First-principles data

crystal, symmetry, theory, result, measured
LaPtAl, Pnma, DFT (r2SCAN), density 9.18 g/cm³; energy above competing phases -21 meV/atom; cohesive energy 5.53 eV/atom; states at Fermi level 0.42 per eV per atom, -
CaAgI₃, P-3m1, hybrid DFT (HSE06), calculated band gap 3.24 eV, -
Cs₃VO₄, Pmn2₁, DFT (PBE), energy of formation -2.13 eV per atom, -
BaSiF₆, R-3m, r²SCAN+rVV10, shear modulus 31 GPa; Young's modulus 81 GPa, -
Ba₂La₃Cu₄O₁₁, I4mm, DFT (r2SCAN), net moment 0.01 μB per atom, -
orthorhombic Ag₂SO₄, Fddd, DFT (PBE), energy of formation -0.83 eV per atom, "formation enthalpy -716 kJ/mol (298.15 K, evaluated thermochemical table)"
Mg₄Co₅Si₃, Amm2, DFT (r2SCAN), largest atomic moment 1.61 μB; magnetisation 0.20 T; size of the spin polarisation at Fermi level 17 %; lead of parallel spins over the best other order -10 meV per magnetic atom, -
Y₂NH₃, P-3m1, r²SCANh, energy of formation -1.13 eV per atom, -
CoRh₂Se₄, Cm, r²SCAN+rVV10, volume 17.9 Å³ per atom, -
CsAlAs₂S₅, C2, hybrid DFT (HSE06), calculated least direct gap 3.51 eV, -
Ba₃VN₃, P6₃/m, DFT (r2SCAN), density 4.87 g/cm³; cohesive energy 4.61 eV/atom; states at Fermi level 0.07 per eV per atom, -
ScZr₃, P6₃/mmc, DFT (r2SCAN), energy of formation -0.01 eV per atom, -
NaVTeO6, P3, DFT (r2SCAN), energy of formation -1.78 eV per atom, -
SrPbBr₄, P2₁, r²SCAN+rVV10, calculated band gap 3.88 eV, -
Sc₃RhC₄, C2/m, DFT (r2SCAN), volume 11.6 Å³ per atom, volume 11.55 Å³/atom (diffraction)
In3SnTeBr3, Pmm2, HSEsol, calculated band gap 0.69 eV, -